Computed values

Within r2SCAN meta-GGA, the (100) surface of intermetallic RuZn3 in No. 139 (3.7 Å thick layer) is found to have a work function Φ of 3.84 eV.

A (10-10) thin film of intermetallic ScPd2Sn (around 12 Å in thickness, indices relative to the ordered structure's axes) was studied in DFT (PBEsol), where its a equals 4.455 Å, its unit cell dimension b equals 8.449 Å, its mean nearest-neighbor separation equals 2.647 Å and its vertical height h between the lowest and highest atoms equals 10.04 Å.

Within r2SCAN meta-GGA, Nb incorporated on the Ta sublattice in intermetallic Ta4Mo5 in No. 139 (1/12 substitution) is found to have a near-Fermi-level density of states (DOS, window half-width ≈ 0.4 eV) of 0.655 states/eV per atom.

Within HSE06 hybrid DFT, the (11-20) surface of ordered AlP0.25As0.75 in No. 156 (9.9 Å thick layer) is found to have an E_vac − E_VBM of 5.98 eV.

A neutral vacancy on the Ir sublattice (site 1 of 2) in intermetallic VMoIr6 in No. 187 (24-atom cell, μi = μi(pure element)) was studied in DFT (PBEsol), where its defect formation energy equals 2.99 eV.

The (110) surface of intermetallic RhSn4 in No. 68 (8.3 Å thick layer) was studied in r2SCAN meta-GGA, where its work function Φ equals 4.36 eV.

Within r2SCAN meta-GGA, the (110) surface of intermetallic CoAg3Zn4 in No. 123 (6.0 Å thick layer) is found to have a mean nearest-neighbor separation of 2.623 Å, a vertical distance between the film's topmost and bottommost nuclei of 4.199 Å and a minimum distance between any two atoms of 2.426 Å.

Within DFT (PBEsol), TbNi2Si2 (terbium nickel silicide) in No. 139 is found to have an a of 3.914 Å and a c-axis length of 9.441 Å. As measured, TbNi2Si2 (I4/mmm) has a = 3.958, c = 9.54 Å (diffraction).

The (11-20) surface of CuGeAsSe in R3m (5.9 Å film) was studied in r2SCAN+SOC, where its work function Φ equals 5.29 eV.

Nb substituting for Ta in AlB2-type TaB2 in P6/mmm (1 in 8) was studied in LAK, where its substitution energy E_sub equals -0.39 eV.

Ag incorporated on the vanadium sublattice in L10 VRh (1/16 substitution) was studied in HSE06 hybrid DFT, where its substitution energy E_sub equals 1.65 eV.

An atomically thin sheet of 3R-Lu2CCl2 (thickness 1 layer) was studied in rev-vdW-DF2, where its cleavage energy equals 0.23 J/m2.